Calculated properties

Calculations on GaAlInN3 (space group Cc) with PBEsol yield a median energy of the optical transitions of 6.581 eV and an energy of mixing from GaAl2N3 and GaIn2N3 in the Cc structure of 13.98 meV/atom.
With r2SCAN, we obtain for LuScCu2O2Se2 (space group P4mm) a volume of 15.3 Å³/atom.
With PBEsol, we obtain for Mg2InBi (space group Pmmn) (remark: doubtful) a density of states within about 0.4 eV of the Fermi level of 0.444 states/eV per atom.
Calculations on HoOF (space group R-3m) with TASK yield a net moment of 1.33 μB/atom.
Calculations on the (100) surface of Y2ScGe2 (space group P4/mbm) (slab thickness = 10.9 Å) with PBEsol yield a density of states within about 0.2 eV of the Fermi level of 0.916 states/eV per atom.
Calculations on the (010) surface of MgY2Te4 (space group C2/m) (slab thickness = 8.5 Å) with SCAN+rVV10 yield an ionization energy of 5.87 eV.
With r2SCAN, we obtain for Cu_{Co} in Mo2Ir3Co3 (space group P-6m2) (1 out of 9) a lattice constant a of 5.380 Å, a lattice constant c of 4.252 Å, a mean distance from the doped site to its 12 nearest neighbours of 2.674 Å and a change in volume per atom of 0.483 %.
Calculations on the (110) surface of Au13Cu2 (space group P-1) (7.9 Å film) with r2SCAN yield a work function of 4.97 eV.
Calculations on In2Ga5GeP2Sb6 (space group Cm) (middle pair) with vdW-DF-C09 (remark: doubtful: it includes the strain energy of another functional's geometry) yield an interaction energy of the pair (negative for attraction) of -0.228 eV.
Calculations on the (101) surface of PtNi8 (space group I4/mmm) (slab thickness = 12.8 Å) with SevenNet-l3i5 (machine-learned potential) yield a surface energy of 2.29 J/m2.
With HSE06, we obtain for Co2V2O7 (space group C2/m) a volume of 12.1 Å³/atom. Measurements on Co2V2O7 (P21/c) find a volume of 11.71 Å³/atom (diffraction).
Calculations on the (101) surface of BaMgBiH (space group P4/nmm) (slab thickness = 8.4 Å) with LDA yield an ionization energy of 4.48 eV.
With PBEsol, we obtain for the (110) surface of ordered PbS0.8Se0.2 (space group I4/m) (slab thickness = 13.3 Å) a computed band gap of 0.98 eV.
With BEEF-vdW, we obtain for Rh substituting for Ir in SrCa2LaIr (space group P2/m) (1 in 6) (remark: doubtful: it includes the strain energy of another functional's geometry) a substitution energy of 0.02 eV.
With PBEsol, we obtain for Mg_{Ga} in InGa2As2Sb (space group I-4m2) (1 out of 10) (remark: doubtful) a substitution energy of 0.16 eV.
With r2SCAN+SOC, we obtain for neutral V_{Pd} in Ba4Pd3 (space group I-43d) (28-atom supercell, Ba-rich conditions) (remark: doubtful: it includes the strain energy of another functional's geometry) a defect formation energy of -0.17 eV.
With r2SCAN, we obtain for the (110) surface of Ba2Mg3Pt2 (space group C2/m) (slab thickness = 12.0 Å) a mean distance to the nearest neighbour of 2.805 Å, a distance between the film's outermost nuclei of 11.26 Å and a shortest distance between two atoms of 2.621 Å.
Calculations on a two-dimensional structure of 1T-PdSe2 (space group P-3m1) (3-layer) with rVV10 yield a density of states within about 0.2 eV of the Fermi level of 0.461 states/eV per atom.
With OFR2, we obtain for Sr2Ag2ZrSe5 (space group C2/m) (remark: doubtful: it includes the strain energy of another functional's geometry) an energy of formation of -1.32 eV/atom.
With HSE06, we obtain for the (0001) surface of TiPt2Al4 (space group R-3m) (slab thickness = 13.8 Å) a work function of 4.26 eV.
Calculations on the (001) surface of LaCrS3 (space group Pnma) (slab thickness = 6.5 Å) with optB88-vdW yield an electron affinity of 3.85 eV.
With r2SCAN+rVV10, we obtain for the (101) surface of Hf5Ru4Co (space group P4/mmm) (slab thickness = 12.5 Å) a density of states within about 0.2 eV of the Fermi level of 0.437 states/eV per atom.
Calculations on the (001) surface of BaPdIn (space group C2/m) (5.7 Å film) with r2SCAN yield a mean distance to the nearest neighbour of 2.784 Å, a distance between the film's outermost nuclei of 3.704 Å and a shortest distance between two atoms of 2.705 Å.
With PBEsol, we obtain for BaPdI4O12 (space group P1) a computed widest gap near the Fermi level of 1.939 eV and a computed gap between filled and empty levels of 1.939 eV. Measurements on it find a band gap of 1.97 eV (UV-vis diffuse reflectance).